MnV₃Ta₂ [R3̄m, rhombohedral] (in the Zr₂V₃Mn lattice) was studied in r²SCAN+rVV10, where its electronic DOS in a window of about ±0.2 eV centered on the Fermi energy equals 0.439 states/eV per atom.

Pt₂Zr₃HfN₂ [P3m1, trigonal] was studied in mBEEF, where its calculated band gap equals 0.00 eV.

Within EAM (force field), hcp elemental silver (ε_biax = +1% in the (112̄0) plane) is found to have a strain energy of 1.570 meV atom⁻¹ and an average in-plane stress (tensile positive) of 1.499 GPa.

Within PBE0-1/3, PbHgSe₂ [Cm, monoclinic] (at p = 4 GPa) is found to have a calculated band gap of 2.25 eV.

Within PET-OMAD-S (machine-learned potential), PbCs₂Sb₂ [Ibam, orthorhombic] is found to have a frequency of the highest optical mode at Γ in the computed cell of 147.3 1/cm.

Nb₂TaTiN₄ [P4mm, tetragonal] (in the HfTaNb₂N₄ lattice) was studied in DFT (LDA), where its electronic DOS in a window of about ±0.2 eV centered on the Fermi energy equals 0.468 states/eV per atom.

Within PET-OMat-S (machine-learned potential), AgPdRhZr [Pmmm, orthorhombic] is found to have a formation enthalpy of -0.57 eV atom⁻¹.

RuSbS [P21/c] was studied in PET-OMAD-S (machine-learned potential), where its compression modulus equals 140 GPa.

Within r²SCAN-L, Sn₂Co₂Si [P3̄m1, trigonal] is found to have a cell volume per atom of 17.8 Å^3/atom.

Within HSEsol+SOC, In2PbF4 [I4/mmm] is found to have a calculated band gap of 1.78 eV.

Within DFT (PBEsol), ReB2-type RuB2 [P63/mmc] (remark: without LO-TO splitting) is found to have a highest optical phonon frequency at Γ of 696 1/cm.

CrMo₂VO₆ [R3, rhombohedral] was studied in HSE12s, where its cell volume per atom equals 9.5 Å^3/atom.

cadmium gallate [Fd3̄m, cubic] (in the ZnGa₂O₄ lattice) was studied in DFT (LDA), where its calculated band gap equals 2.45 eV. In the lab, unstrained CdGa2O4 (Fd-3m) shows a band gap of 3.5 eV (powder, diffuse reflectance).

CoW [Pm-3m] was studied in HSE12s (remark: not the ground state; without LO-TO splitting), where its highest optical phonon frequency at Γ equals 261 1/cm.

Within MACE-MPA-0 (machine-learned potential), C [Fd-3m] (+2.4% uniaxial strain along [111]) is found to have a cell volume per atom of 5.9 Å^3/atom. In experiments on unstrained C (Fd-3m), the volume is 5.67 Å³/atom (diffraction).

Within PET-OMAD-S (machine-learned potential), IrPdCuGa [F-43m] is found to have a vL (polycrystal) of 4.512 km s⁻¹, an aggregate shear-wave velocity VS of 2.084 km s⁻¹ and a Debye temperature ΘD from the average sound velocity of 295.1 K.

SnNi₂ [P4/nmm, tetragonal] was studied in vdW-DF-cx, where its electronic DOS in a window of about ±0.2 eV centered on the Fermi energy equals 0.553 states/eV per atom.

TiAg₃NaSe₄ [P4̄3m, cubic] was studied in DFT (r2SCAN), where its static dielectric constant ε0 equals 7.6.

Within BEEF-vdW, Al₄Ni [R3̄m, rhombohedral] is found to have a cell volume per atom of 14.9 Å^3/atom.

Sn3Ge2S10 [P-3m1] (-1.6% biaxial strain in the (0001) plane) was studied in rVV10, where its frequency of the lowest Γ-point optical mode (negative values denote imaginary frequencies) equals 15.90 1/cm.

Within PBEsol+DMFT, VCa₂O₄ [I4/mmm, tetragonal] (in the Sr₂VO₄ lattice) is found to have a calculated band gap of 0.00 eV.

Within DFT (PBEsol), Hg₄MgS₄Se [R3m, rhombohedral] is found to have a compression modulus of 57 GPa.

ZnSrBaTeO₆ [F4̄3m, cubic] was studied in DFT (r2SCAN), where its CBM effective mass equals 0.25 mₑ.

Within DFT (r2SCAN), Zn₂HgCdS₄ [Amm2, orthorhombic] (remark: without LO-TO splitting) is found to have a highest optical phonon frequency at Γ of 315 1/cm.